Simulation summary

r2SCAN meta-GGA gives UMgAsN in No. 129 an E_f of -1.2 eV/atom. r2SCAN meta-GGA predicts that CdZnSb2 in No. 14 has an E_f of -0.1 eV/atom. HSE06 hybrid DFT predicts that Li2Ti4O9 in No. 165 has an E_f of -2.9 eV/atom. r2SCAN+rVV10 predicts that TlOsOBr4 in No. 12 has an E_f of -0.7 eV/atom. r2SCAN meta-GGA predicts that AgAlSi2As2P2 in No. 81 has an E_f of -0.2 eV/atom. r2SCAN+D4 gives CdS2 in P63/mmc an E_f of -0.1 eV/atom. r2SCAN meta-GGA gives Ag6Cd3As4Se9S3 in No. 146 an E_f of -0.3 eV/atom. r2SCAN meta-GGA predicts that Sc4HfP5 in No. 194 has an E_f of -1.6 eV/atom. r2SCAN meta-GGA predicts that Rb6K6WO6 in No. 148 has an E_f of -1.2 eV/atom. r2SCAN+U gives Zn2Ni3O8 in P4332 an E_f of -1.0 eV/atom. r2SCANh gives Li2W2O7 in No. 5 an E_f of -2.3 eV/atom. r2SCAN meta-GGA gives TaNbN2 in No. 164 an E_f of -1.3 eV/atom. HSE06 hybrid DFT predicts that Cu2ZnBSe3Cl in No. 31 has an E_f of -0.4 eV/atom. r2SCAN meta-GGA gives AlTi7N8 in No. 225 an E_f of -1.8 eV/atom. r2SCAN+rVV10 gives In4PH4I5 in P2 an E_f of -0.3 eV/atom. r2SCAN meta-GGA gives LiB3O5 in No. 4 an E_f of -2.4 eV/atom. In experiments on Li2B6O10 (Pna21), the formation enthalpy is -1113.7 kcal/mol (polycrystal, 298 K, solution calorimetry). optB86b-vdW gives NaPt2S3 in P63mc an E_f of -0.6 eV/atom. r2SCAN+rVV10 predicts that NaAsTeO6 in No. 150 has an E_f of -1.4 eV/atom. r2SCAN+D4 predicts that Li4Ag2Te3 in No. 164 has an E_f of -0.8 eV/atom. r2SCAN meta-GGA gives LaSn3 in No. 63 an E_f of -0.6 eV/atom. Experimentally, LaSn3 (AuCu3 type, Pm-3m) has a formation enthalpy of -253 kJ/mol (298 K, calorimetry). r2SCAN meta-GGA gives InAl2F7 in Pmc21 an E_f of -3.5 eV/atom. r2SCAN+rVV10 gives Cs4HgCdSn2 in P-1 an E_f of -0.3 eV/atom. r2SCAN meta-GGA gives BeAl2O4 in No. 227 an E_f of -3.2 eV/atom. Measurements on BeAl2O4 (Pnma) find a formation enthalpy of -2301 kJ/mol (298 K, Kubaschewski's thermochemical tables). r2SCAN meta-GGA predicts that TlRaO3 in Pm-3m has an E_f of -1.4 eV/atom.